SnGeTe2 [Pmn21] by rVV10 → DOS near EF (about ±0.4 eV) 0.084 states/eV per atom
RuSe2 [Pa-3], (001) surface, 11.9 Å film by DFT (PBE) → CBM depth below vacuum 4.46 eV
Y3ScCu4 [Im-3m] by DFT (PBEsol) → polycrystalline transverse sound velocity 2.473 km/s, ΘD (elastic) 307.1 K
TiS2, V substituting for Ti in a sheet, 1 in 12 by DFT (LDA) → substitutional energy 1.56 eV
Mo2SiGe [P21] by DFT (PBE) → ΔEf -0.23 eV/atom
(001) rock-salt SnAs surface, 11.4 Å film by DFT (PBE) (remark: doubtful: it includes the strain energy of another functional's geometry) → E_surf 0.30 J m⁻²
CuNi3, (111) thin film, about 8 Å thick, with Ag for the outermost Cu by DFT (PBEsol) → work function Φ 5.14 eV
(11-20) delafossite AgAlO2 surface [R-3m], 4.3 Å film by HSE06@PBE → valence band maximum below the vacuum level 6.20 eV
NaLiAl2O4 [C2221] by DFT (PBEsol) → electron effective mass m* 0.45 mₑ
Pt2SSe2Te [P3m1], 2D sheet, 1 layer by DFT (LDA) (remark: doubtful: it includes the strain energy of another functional's geometry) → ΔEf -0.25 eV/atom
η-AuSn4 [Ccce] by SevenNet-l3i5 (machine-learned potential) → average volume per atom 26.3 Å^3/atom [experiment: AuSn4 (Aea2): volume 24.84 Å³/atom (diffraction)]
GeSiO4 [C2], (001) surface, 6.3 Å film by DFT (PBE) → CBM depth below vacuum 5.19 eV
HfWO4 [Cmmm] by DFT (PBE) (remark: doubtful) → DOS near EF (about ±0.4 eV) 0.598 states/eV per atom
Bi2O2S [I4/mmm], (100) surface, 3.8 Å film by DFT (PBEsol) → E_surf 0.40 J m⁻²
GeSnO4 [Cmmm] by vdW-DF (remark: doubtful: it includes the strain energy of another functional's geometry) → ΔEf -1.39 eV/atom
Ge3Sn3N8 [Pm] by PET-MAD-S 1.6 (machine-learned potential) → average volume per atom 14.5 Å^3/atom
hcp Fe [P63/mmc], (0001) surface, 3.8 Å film by PET-OMAD-S (machine-learned potential) → E_surf 2.67 J m⁻² [experiment: Fe (phase not stated): mean surface energy 1.95 J/m² (solid-vapor surface)]
Si3Ge3N8 [R3], neutral Ge vacancy defect, 28-atom cell, from the pure elements by DFT (r2SCAN) (remark: doubtful: it includes the strain energy of another functional's geometry) → formation enthalpy 8.16 eV
WSeTe [P63mc], 2D sheet, 1 layer by DFT (LDA) (remark: doubtful) → CBM depth below vacuum 3.41 eV
(110) SiSe2 surface [I-42d], 10.0 Å film by PBE0@PBE → CBM depth below vacuum 3.57 eV
Ga5AlP6 [P3m1], neutral P vacancy defect (site 5 of 6), 48-atom cell, from the pure elements by MACE-MPA-0+D3(BJ) (machine-learned potential) → formation enthalpy 2.78 eV
Cu4OSe [P-43m] by DFT (PBEsol) → ΔEf -0.09 eV/atom
(110) rutile GeO2 surface [P42/mnm], 12.5 Å film by PBE+D3(BJ) (remark: doubtful: it includes the strain energy of another functional's geometry) → E_surf 1.26 J m⁻²
Hf3S5Se [R3], sheet, 1 layer by PBE+D3(BJ) → CBM depth below vacuum 5.08 eV
Ge7Si [P3m1], substitutional In on the Ge site (site 2 of 7), 1 in 28 by DFT (PBEsol) → length of lattice vector a 3.998 angstrom, c-axis lattice parameter 13.19 angstrom, mean dopant–neighbour distance over the 4 closest atoms 2.554 angstrom, lattice volume change on a per-atom basis 1.308 %
Rb2PdC2 [P-3m1] by DFT (PBE) → length of lattice vector a 5.453 angstrom, c-axis lattice parameter 5.291 angstrom, density 3.673 g/cc, mean NN distance 2.188 angstrom, minimum atomic pair distance r_min 1.272 angstrom [experiment: a = 5.358, c = 5.289 Å (diffraction)]
(001) FeB-type YNi surface [Pnma], 5.5 Å film by DFT (PBEsol) (remark: doubtful: it includes the strain energy of another functional's geometry) → E_surf 1.32 J m⁻²
MoGeSi [I4mm], (100) surface, 9.8 Å film by PET-MAD-S 1.6 (machine-learned potential) → E_surf 2.39 J m⁻²
CaAl2Si2 [P-3m1], substitutional Fe on the Al site, 1 in 12 by DFT (PBE) → length of lattice vector a 4.136 angstrom, c-axis lattice parameter 7.107 angstrom, mean dopant–neighbour distance over the 4 closest atoms 2.414 angstrom, lattice volume change on a per-atom basis -1.001 %
InBNP [P3m1] by PET-OMat-S (machine-learned potential) → average volume per atom 14.1 Å^3/atom
(100) YSc5N6 surface [C2/m], 14.6 Å film by DFT (PBE) → work function Φ 2.94 eV
Hf4Zr2Ni3Pt3Ge6 [Pmm2] by DFT (PBEsol) → average nearest-neighbor distance around Hf (CN = 4) 2.594 angstrom